Formula; Symmetry; System; Functional; Result; experimental value
Cd2SnSiP4; I-4; -; r2SCAN meta-GGA; "shear modulus of elasticity 36 GPa; modulus of elasticity 93 GPa"; -
PtCr2O8; C2/m; scheme: MBD-FI, parts: layers; HSE06+MBD-FI (on r2SCAN+rVV10's structures); HSE06+MBD-FI exfoliation energy 14.8 meV/Å²; -
CaMgPd(101) surface; Pnma; -; BEEF-vdW, on RPBE's structures; "H adsorption energy (BEEF-vdW) -0.46 eV; BEEF-vdW adsorption energy of CO -0.81 eV; BEEF-vdW adsorption energy difference E_ads(H) − E_ads(CO) 0.35 eV"; -
MgZr4N5(001) surface; I4/m; -; r2SCAN meta-GGA; surface energy γ 1.57 J m-2; -
Cu2ZnGeSe2S2; C2; -; HSE06 hybrid DFT; calculated energy gap 1.22 eV; Cu2ZnGeSe2S2 (alloy, I-4): band gap 1.69 eV (film, external quantum efficiency edge)
rock-salt ZrC; Fm-3m; (100) surface; r2SCAN meta-GGA; "ΔE_O* (r2SCAN) -0.30 eV; ΔE_N* (r2SCAN) -0.46 eV; E_ads(N) − E_ads(O) (r2SCAN) -0.153 eV"; -
PtSe4(100) surface; P21/c; -; RPBE; "O adsorption energy (RPBE) 2.02 eV; energy of adsorption of CO (GGA-RPBE) -0.02 eV; RPBE-calculated ΔE_ads(O) − ΔE_ads(CO) 2.03 eV"; -
hexagonal Ge2Sb2Te5; P-3m1; -; r2SCAN+rVV10; "shear modulus of elasticity 26 GPa; modulus of elasticity 64 GPa"; -